According to PET-OMat-S (machine-learned potential), Cu4NH (P-43m, cubic) (+2.4% biaxial strain in (001), no Poisson relaxation) (remark: without LO-TO splitting) has an ω_max(Γ) of 1104 cm-1.
At the DFT-PBE level, InGaNAs (P3m1, trigonal) (remark: without LO-TO splitting) shows an ω_max(Γ) of 558 cm-1.
According to SCAN, rocksalt zirconium mononitride (Fm-3m, cubic) (remark: without LO-TO splitting) has an ω_max(Γ) of 487 cm-1.
At the MACE-MPA-0 (machine-learned potential) level, CaZrCo5Ni5 (Cmm2) (remark: without LO-TO splitting) shows an ω_max(Γ) of 315 cm-1.
At the DFT-PBEsol level, SiGe (P-6m2, hexagonal) (uniaxially strained by -2% along [11-20]) (remark: without LO-TO splitting) shows an ω_max(Γ) of 458 cm-1. In experiments on Si0.5Ge0.5 (diamond-type random alloy, Fd-3m), the highest zone-centre phonon is 490 cm⁻¹ (film, 300 K, Raman scattering).
According to GFN1-xTB (tight binding), InGa2N3 (I-4m2, tetragonal) (uniaxially strained by +2% along [001]) (remark: without LO-TO splitting) has an ω_max(Γ) of 469 cm-1.
According to PET-OMat-S (machine-learned potential), CSi3 (P3m1) (remark: without LO-TO splitting) has an ω_max(Γ) of 686 cm-1.
According to SCAN, fluorite hafnia (remark: doubtful; without LO-TO splitting) has an ω_max(Γ) of 587 cm-1. As measured, HfO2 (P21/c) has a highest zone-centre phonon of 773 cm⁻¹ (Raman scattering).